Computed values

According to GFN1-xTB (tight binding), In4P3As in R3m (+2% biaxial strain in the (0001) plane) has a volume of 28 Å³/atom.

According to rigid-ion Morse (force field), TiO2 in P3121, #152 has a volume of 19 Å³/atom. In experiments on TiO2 (P42/mnm), the volume is 10.40 Å³/atom (diffraction).

According to DFT (r2SCAN), rock-salt LiCl in Fm-3m, #225 (+3% biaxial strain in the (110) plane) (remark: doubtful) has a hole mass (harmonic mean over directions) of 1.171 m_e.

According to optB88-vdW, TaS2 in R-3m, #166 has a density of states within about 0.2 eV of the Fermi level of 0.531 states/eV per atom, a mean Fermi velocity of 4.931 10⁵ m/s, a Drude plasma energy (mean over directions) of 4.520 eV, a Drude plasma energy (in the basal plane) of 5.443 eV, a Drude plasma energy (along c) of 1.430 eV and a resistivity times mean free path, ρλ (mean over directions) of 14.04 10⁻¹⁶ Ω m². Experiment gives TaS2 (P63/mmc) a plasma energy of 2.98 eV (single crystal, in the basal plane, in-plane reflectivity) and a plasma energy of 2.98 eV (roughly, in the basal plane, from the integrated optical conductivity, on a single crystal).

At the revPBE level, HfO2 in Pca21, #29 shows a calculated smallest direct gap of 4.520 eV. Experiment gives HfO2 (monoclinic, P21/c) a smallest direct gap of 5.61 eV (powder, 300 K, diffuse reflectance).

At the DFT-PBEsol level, NbO2 in Fm-3m, #225 shows a density of states within about 0.2 eV of the Fermi level of 1.191 states/eV per atom, a mean Fermi velocity of 1.879 10⁵ m/s and an energy relative to the rutile structure of 167.6 meV/atom.

At the DFT-PBE level, CsCl-type RhMg shows a mean Fermi velocity of 5.782 10⁵ m/s.

At the DFT-PBE level, NbYO4 in P21, #4 shows a calculated smallest direct gap of 2.909 eV. In experiments on NbYO4 (C2/c), the optical gap is 4.3 eV (luminescence excitation spectrum).